Measurements on AlCl4Cu (P-42c) find an optical gap of 4.39 eV (powder, diffuse reflectance). HSE06 hybrid DFT predicts that AlCl4Cu in P-42c, no. 112 has a computed minimum direct energy gap of 4.70 eV.
r2SCAN meta-GGA gives BaCa3 in P4/mmm, no. 123 a crystal density of 2.21 g/cm3, a cohesion energy of 2.04 eV atom⁻¹ and a DOS(EF) of 1.58 per eV per atom.
r2SCAN meta-GGA gives BaBiO6Ta in P-6c2, no. 188 a crystal density of 6.92 g/cm3, an energy above the convex hull of competing phases of 50 meV atom⁻¹ and a cohesion energy of 5.60 eV atom⁻¹.
r2SCAN+rVV10 gives Cl4CsKRb2 in I4/mmm, no. 139 a computed bandgap energy of 5.66 eV.
vdW-DF-cx predicts that TlCaI3 in Cmcm has a heat of formation of -1.24 eV atom⁻¹.
r2SCAN meta-GGA predicts that Li2MoO4 in P-1 has a computed minimum direct energy gap of 4.66 eV.
HSE06 hybrid DFT predicts that Ba2PbWO6 in C2/m has a computed bandgap energy of 3.00 eV.
r2SCAN meta-GGA gives Ag5O12Re3 in P321, no. 150 a computed minimum direct energy gap of 1.53 eV.